Simulation summary

Crystal, Space group, Case, Method, Remark, Result, experimental value
(100)-oriented orthorhombic Na2PtS2 surface, No. 71, 10.6 Å thick, DFT (PBEsol), -, work function 4.28 eV, -
tetragonal VWFe2, No. 123, -, PET-OMat-S (machine-learned potential), -, formation energy -0.02 eV per atom, -
NiAs-type TiSe, -, "Pb_Ti defect, 1 of 18 replaced", r2SCAN+rVV10, -, density of states within about 0.4 eV of the Fermi level 0.717 states/eV per atom, -
YSi2, P6/mmm, "Mg substituting for Y, 1 in 8", hybrid DFT (HSE06), -, density of states within about 0.4 eV of the Fermi level 0.444 states/eV per atom, -
γ-gallium monoselenide, -, "Re at the Se position (site 2 of 2), 1 in 14", DFT (LDA), -, net spin moment of the cell 3 μB, -
monoclinic Mg2CdZnTe4, No. 8, -, MACE-MPA-0 (machine-learned potential), -, volume 34.0 Å³ per atom, -
monoclinic Ca6Au5Cu, No. 12, -, hybrid DFT (HSE06), -, density of states within about 0.4 eV of the Fermi level 0.578 states/eV per atom, -
tetragonal BaSrGa6Al2, No. 99, -, PET-OMat-S (machine-learned potential), -, volume 22.7 Å³ per atom, -
zinc-blende MgSe, No. 216, "Si_Mg defect, 3.7% Si doping", SG4, doubtful, calculated widest gap near the Fermi level 1.371 eV, "undoped MgSe (zinc blende, F-43m): band gap = 4.05 eV (300 K)"
(110)-oriented orthorhombic MnFeNi2 surface, No. 47, 8.1 Å thick, DFT (PBEsol), not the ground state, density of states within about 0.2 eV of the Fermi level 1.204 states/eV per atom; spin polarisation near the Fermi level -14.87 %; largest spin moment on one atom 3.461 μB, -
tetragonal CaNi2Ga2, No. 139, -, DFT (PBEsol), -, formation energy -0.40 eV per atom, -
VPt3S2Se6, -, free-standing 2D crystal, DFT (r2SCAN), -, largest spin moment on one atom 1.293 μB, -
(10-10)-oriented hexagonal TiCo3 surface, No. 194, 10.9 Å thick, DFT (PBEsol), -, surface energy 2.76 J/m², -
monoclinic MnFe3PdNi, No. 6, "Co_Pd defect, 1 of 6 replaced", hybrid DFT (HSE06), doubtful: it includes the strain energy of another functional's geometry, substitution energy 0.42 eV, -
(110)-oriented tetragonal ZrTiPdIn surface, No. 99, 12.8 Å thick, DFT (r2SCAN), -, work function 4.06 eV, -
AlB2-type BaGa2, No. 191, -, DFT (r2SCAN), -, formation energy -0.58 eV per atom, -
tetragonal Cs4KCuO2Se, No. 123, "I_Se defect, 1 of 4 replaced", DFT (LDA), doubtful: it includes the strain energy of another functional's geometry, substitution energy -0.09 eV, -
monoclinic wolframite ScNbO4, -, "Y_Sc defect, 1 of 4 replaced", hybrid DFT (HSE06), -, calculated widest gap near the Fermi level 5.217 eV; calculated gap between filled and empty levels 5.217 eV, "undoped ScNbO4 (monoclinic wolframite-type, P2/c): band gap = 4.8 eV (powder, UV-vis diffuse reflectance)"
Ca2LaIr, Pnma, -, mBEEF, doubtful: it includes the strain energy of another functional's geometry, formation energy -0.37 eV per atom, -
CaPtSi, P21/c, "(010) surface, 8.6 Å film", MS1, doubtful: it includes the strain energy of another functional's geometry, surface energy 1.11 J/m², -
(110)-oriented cubic TaMn surface, No. 221, 12.8 Å thick, optPBE-vdW, -, work function 4.80 eV, -
(11-20)-oriented rhombohedral AuGaS2 surface, No. 166, 3.6 Å thick, DFT (PBEsol), -, electron affinity 3.87 eV, -
TiNi8, I4/mmm, -, MEAM (force field), -, bulk modulus 177 GPa, -
tetragonal Hf2Zr2Ir2CoNi, No. 115, -, r2SCAN+rVV10, -, magnetic moment 0.24 μB per atom, -